Simulation summary

According to PBEsol, FeB-type hafnium monosilicide (space group Pnma, No. 62) has an atomic volume of 16.7 Å³/atom. Experimentally, it has a volume of 16.97 Å³/atom (diffraction).
At the PET-OMat-S (machine-learned potential) level, Be2SnSiAs4 (space group I-4) (+1.6% biaxial strain in the (110) plane, other dimensions held) shows a minimum optical phonon frequency ω_min at the Γ point (imaginary modes negative) of 94.13 cm^-1.
At the MS2 level, infinite-layer CaCuO2 (-0.8% biaxial strain parallel to (110)) shows an atomic volume of 11.5 Å³/atom.
At the LDA level, Cd2Pb2P3Sb (space group C2, No. 5) shows a theoretical energy band gap of 0.00 eV.
At the PET-OMAD-S (machine-learned potential) level, RhPTe (space group P2_13, No. 198) shows a polycrystalline longitudinal elastic wave velocity v_l of 5.508 km/s, a transverse wave speed c_T in a polycrystalline solid of 3.109 km/s and a Debye temperature from elastic constants of 391.6 K.
According to optB86b-vdW, Ti4Co7Ni (space group P2/m) (at 20 GPa) has a theoretical energy band gap of 0.00 eV.
At the LDA level, Sr3S2Se (space group P-3m1, No. 164) shows a hole eff. mass (directional harmonic avg.) of 0.485 m_e, a modulus of rigidity (Hill average) of 35.05 GPa, an E_VRH of 86.86 GPa, an elastic stiffness coefficient c11 of 99.48 GPa and an elastic stiffness coefficient c12 of 28.37 GPa.
According to WC, GaAl5P5As (space group Cm, No. 8) (-1% biaxial strain parallel to (001)) has a theoretical E_g (direct) of 1.605 eV.
According to r²SCAN+rVV10, VPd2Al (space group Fm-3m) (remark: not the ground state) has an average DOS within approximately ±0.2 eV of the Fermi level of 0.718 states/eV per atom, an avg. Fermi velocity v_F of 4.002 10⁵ m/s, a spin polarisation in the vicinity of the Fermi level of 34.50 % and a maximum spin magnetic moment on a single atom of 2.029 μB.
According to rev-vdW-DF2, Cd2ZnSeTe2 (space group I-4m2) has a minimum optical phonon frequency ω_min at the Γ point (imaginary modes negative) of -64.97 cm^-1.
According to PET-OMat-S (machine-learned potential), In3Al2P3Sb2 (space group R3m, No. 160) has an atomic volume of 27.8 Å³/atom.
According to PBEsol, Y3AuZn2 (space group P-3m1, No. 164) has a heat of formation of -0.53 eV/atom.
According to PET-MAD-S 1.6 (machine-learned potential), lithium aluminum disulfide (LiAlS2) (space group R-3m, No. 166) has an elastic stiffness coefficient c44 of 33.92 GPa, a ν (Hill average) of 0.207, a polycrystalline longitudinal elastic wave velocity v_l of 7.141 km/s, a transverse wave speed c_T in a polycrystalline solid of 4.339 km/s and a Debye temperature from elastic constants of 566.9 K.
At the PBEsol level, LaFe2Al (space group R-3m, No. 166) shows an elastic stiffness coefficient c12 of 76.54 GPa, an elastic stiffness coefficient c13 of 52.31 GPa, an elastic stiffness coefficient c33 of 109.3 GPa, an elastic stiffness coefficient c44 of 25.00 GPa, a maximum spin magnetic moment on a single atom of 1.737 μB and a ν (Hill average) of 0.317.
At the HSE06 level, Al5PAs4 (space group R3m) shows a theoretical E_g (direct) of 2.879 eV.
According to r2SCAN, YCuSnSe2S (space group Cc, No. 9) (-1.2% biaxial strain parallel to (100)) (remark: without LO-TO splitting) has a highest-frequency Γ mode without LO–TO splitting of 273 cm^-1.
At the optPBE-vdW level, potassium auride (KAu) (space group Fm-3m, No. 225) shows an atomic volume of 38.8 Å³/atom.
According to HSE06, CaAl2C2 (space group P-3m1, No. 164) has a theoretical energy band gap of 1.60 eV.
According to HSE06, MgIr2Sn2 (space group P-3m1, No. 164) (+1.5% biaxial strain parallel to (11-20)) has an atomic volume of 18.9 Å³/atom.
According to WC, TiRuFeGe (space group F-43m, No. 216) (remark: without LO-TO splitting) has a highest-frequency Γ mode without LO–TO splitting of 268 cm^-1.
At the PBEsol level, WMoRhPt (space group Pmmm, No. 47) shows an atomic volume of 14.6 Å³/atom.
At the M06-SX level, Ca2TiO4 (space group I4/mmm, No. 139) (with the lattice vectors of Ca2SiO4) shows a theoretical energy band gap of 4.54 eV.
According to r²SCAN+D3(BJ), BS (space group Fmm2) has an atomic volume of 13.8 Å³/atom.
At the BEEF-vdW level, ZrTi5Te4 (space group Cmmm, No. 65) shows an atomic volume of 23.3 Å³/atom.
According to PBEsol, LaZnAl (space group Imm2, No. 44) has an atomic volume of 22.1 Å³/atom.
According to PET-OMAD-S (machine-learned potential), Mo2GaC (space group P-6m2, No. 187) has an elastic stiffness coefficient c44 of 136.2 GPa, a ν (Hill average) of 0.266, a polycrystalline longitudinal elastic wave velocity v_l of 6.445 km/s, a transverse wave speed c_T in a polycrystalline solid of 3.637 km/s and a Debye temperature from elastic constants of 515.4 K.
At the PBEsol level, ZnSiBi2 (space group I-42d, No. 122) shows a minimum optical phonon frequency ω_min at the Γ point (imaginary modes negative) of 29.45 cm^-1.
At the r2SCAN level, SrTiF6 (space group Fm-3m) shows a theoretical energy band gap of 5.45 eV.
At the PBEsol level, Al2Ge2O7 (space group C2/m, No. 12) shows a K_0 of 170 GPa.
According to mBEEF, HfZr3Ni2 (space group P4mm, No. 99) has a heat of formation of -0.29 eV/atom.
According to rev-vdW-DF2, CaZr2Pt2 (space group I4/mmm, No. 139) has a heat of formation of -0.83 eV/atom.
According to Stillinger-Weber (force field), Cd3ZnSe3Te (space group Cm, No. 8) has a K_0 of 55 GPa.